Q: What does r²SCAN give for Ga4CaBaO8 (space group Imm2, No. 44) (at 20 GPa)?
A: The lattice parameter a is 7.756 Å, the cell parameter along the b axis is 8.821 Å, the length of lattice vector c is 4.903 Å, the density is 5.784 g/cm^3, the average nearest-neighbor distance is 1.890 Å and the minimum first-shell coordination distance d_min of Ba is 2.615 Å.
Experiment gives Ga4CaBaO8 (Imm2) a = 8.254, b = 9.208, c = 5.161 Å (293 K, diffraction, on the paper's own axes).

Task: estimate the HSE result for HfRb2Cl2I4 (space group C2/m, No. 12) (-0.5% uniaxial strain along [100]).
Answer: lattice parameter a 13.12 Å, cell parameter along the b axis 8.280 Å, length of lattice vector c 6.851 Å, density 4.226 g/cm^3, average nearest-neighbor distance 2.866 Å and minimum first-shell coordination distance d_min of Cl 2.426 Å